DFT results

formula, symmetry, case, functional, formation energy [eV per atom], observed
TmPt3, Pm-3m, -, DFT (r2SCAN), -1.17, "formation enthalpy -364 kJ/mol (give or take 0.022, by direct synthesis calorimetry)"
ThTiN2, Cmcm, -, DFT (r2SCAN), -1.62, -
phosphorus(III) oxide, P2_1, -, HSE06+D3, -1.70, P4O6 (P21/m): formation enthalpy -1640.1 kJ/mol (298 K)
Li2BaGeTe4, I-42m, -, HSE06+D3, -1.02, -
Na2Li4VSbS8, P-4m2, -, r²SCAN+rVV10, -1.01, -
LaBiOS2, C2/m, -, r²SCAN+D4, -1.97, -
Lu15UW7SbO48, P1, -, r²SCANh, -3.23, -
Pd3Pb3Bi4, R-3, no spin, r²SCAN+rVV10, -0.15, -
silicon monoarsenide, P6_3/mmc, -, DFT (r2SCAN), -0.10, -
Ho2NiSn6, Cmmm, -, DFT (r2SCAN), -0.48, -
AuScO2, P6_3/mmc, -, hybrid DFT (HSE06), -2.32, -
CuGa2(SeO3)4, P2_1/c, -, r²SCAN+U+rVV10, -1.22, -